| Compound | Symmetry | System | Functional | Remark | Net magnetic moment [μB per atom] | measured |
|---|---|---|---|---|---|---|
| LiEuGa | P6_3mc, hexagonal | - | PBE+U | - | 1.3 | - |
| W2CoAg | Pmmm, orthorhombic | keeping the Ru2CoAg lattice | PBEsol | - | 0.0 | - |
| MnFePtNi | Pmmm, orthorhombic | +1.5% strain applied along the [100] axis | LDA | - | 1.6 | - |
| V3Co | Pm-3n, cubic | keeping the V3Rh lattice | RPBE | - | 0.0 | - |
| manganous sulfide | Fm-3m, cubic | - | PBEsol | not the ground state | 2.1 | - |
| NbMoIr3Co3 | Pm, monoclinic | - | PBE | - | 0.1 | - |
| Mn3Ge | P6_3/mmc, hexagonal | (10-10) in-plane biaxial strain of +2.4% | PBE | - | 1.3 | unstrained Mn3Ge (D0_22, I4/mmm): saturation moment per atom = 0.23 μB (298 K, composition Mn3.4Ge) |
| GdCo3B2 | P6/mmm, hexagonal | -1.5% strain applied along the [0001] axis | r2SCAN | - | 1.3 | unstrained GdCo3B2 (P6/mmm): saturation moment per atom = 1.15 μB (magnetization) |
| Eu3MoC7 | Cmcm, orthorhombic | - | PBE+U | - | 1.9 | - |
| Fe2Ni2O | Cmmm, orthorhombic | -1.5% strain applied along the [001] axis | PBE | - | 1.5 | - |
| 1T-vanadous chloride | P-3m1, trigonal | - | r2SCANh | not the ground state | 1.0 | - |
| KLaRu2O6 | P4/mmm, tetragonal | - | WC | doubtful | 0.1 | - |
| Mn4Ir3RhSi4 | Pm, monoclinic | [010] axis strained by -2.4%, remaining dimensions unchanged | PBE | - | 1.1 | - |
| hcp Co | P63/mmc | +2% uniaxial strain along [0001] | r2SCAN | - | 1.8 | unstrained Co (P63/mmc): saturation moment per atom = 1.751 μB |
| Sr2FeNiO5 | Fmm2, orthorhombic | - | PBE+U | - | 0.0 | - |
| C14 Fe2W | - | - | PBE | doubtful | 0.4 | - |
| CuNi | P-6m2, hexagonal | - | r2SCAN | doubtful | 0.2 | - |
| cubic lanthanum cobaltate | Pm-3m, cubic | - | r2SCAN | doubtful | 0.3 | LaCoO3 (perovskite, pseudocubic): saturation moment per atom = 0.7 μB (10 K, per Co, at 25 kOe in plane; epitaxial film, tensile-strained on SrTiO3/Si(100), SQUID magnetometry) |
| potassium trifluorocobaltate(II) | P4/mmm, tetragonal | P = 6 GPa | HSE03 | - | 0.0 | - |
| Fe2PtPdNi8 | P2/m, monoclinic | - | LDA | - | 1.0 | - |
| B2 TiCo | Pm-3m | - | r2SCAN | - | 0.4 | - |
| elemental manganese | Im-3m, cubic | - | PBE | not the ground state | 0.8 | - |
| PdNiAg2 | Pmmm, orthorhombic | FM state | PBE | - | 0.1 | - |
| Sr2CrPbO6 | Fm-3m, cubic | - | r2SCAN | - | 0.2 | - |